At the PET-OMat-S (machine-learned potential) level, Al2 N3 Sc1 (space group Cm, monoclinic) shows a volume of 11.9 Å³ per atom.
According to PBE, Si4 Ti3 Zr1 (space group Pmmm, orthorhombic) has a volume of 15.5 Å³ per atom.
According to PBEsol, MgPbN2 (space group R-3m) has a volume of 12.4 Å³ per atom.
According to LDA, O2 Sn1 Zn1 (space group P4mm, tetragonal) has a volume of 15.4 Å³ per atom.
According to LDA, Pb2SSe (space group P4/nmm) has a volume of 25.8 Å³ per atom.
When unstrained LiPb (Pm-3m) is measured, the volume is 21.84 Å³/atom (diffraction). According to revPBE, beta-LiPb (-1.2% axial strain in the [110] direction) has a volume of 23.5 Å³ per atom.
According to PET-MAD-S 1.6 (machine-learned potential), IrCoGe (space group P63/mmc) has a volume of 12.7 Å³ per atom.
Experiment gives unstrained Cs1 Fe1 S2 (Immm) a volume of 28.79 Å³/atom (diffraction). According to PBE, Cs1 Fe1 S2 (space group Immm, orthorhombic) (-1.5% (001) biaxial strain) has a volume of 29.4 Å³ per atom.